Computed values

RbCa2TaO5 (space group #71) by evGW0@r²SCAN -> calculated bandgap energy 5.55 eV
Fr6H2BrCl3 (space group Cm), +1.5% biaxial strain in the (100) plane by GGA-PBEsol -> calculated bandgap energy 2.56 eV
AlNiCu4 (space group #123) by DFT-LDA (remark: doubtful: it relaxed to a cell whose proportions differ from the given one's by over 8%) -> calculated bandgap energy 0.00 eV
Rb3NbSeTe3 (space group #160) by HSE -> calculated bandgap energy 1.91 eV
magnesium sulfide (space group #186) by HSE -> calculated bandgap energy 4.56 eV
zinc-blende aluminum phosphide by LC-ωPBE -> calculated bandgap energy 6.76 eV [experimental value: band gap = 2.43 eV (zinc blende, 298 K)]
zinc silicon nitride (space group #156), at a pressure of 6 GPa by AM05 -> calculated bandgap energy 0.95 eV
W6SiAs (space group Pm-3), on the lattice of V6SiAs by HSEsol -> calculated bandgap energy 0.00 eV
RhZnCu4 (space group #216) by r²SCAN -> calculated bandgap energy 0.00 eV
B3 magnesium telluride, -2% axial strain in the [110] direction by AM05 -> calculated bandgap energy 2.40 eV [experimental value: unstrained MgTe (F-43m): band gap = 3.5 eV (quoted in the Experimental column of Table 1)]
BaLa2SnO6 (space group R3), +3% uniaxial strain along [0001], other dimensions held by GGA-PBEsol -> calculated bandgap energy 3.05 eV
LaTi2Ga2 (space group #139), same cell size and shape as LaSc2Ga2 by HSEsol -> calculated bandgap energy 0.00 eV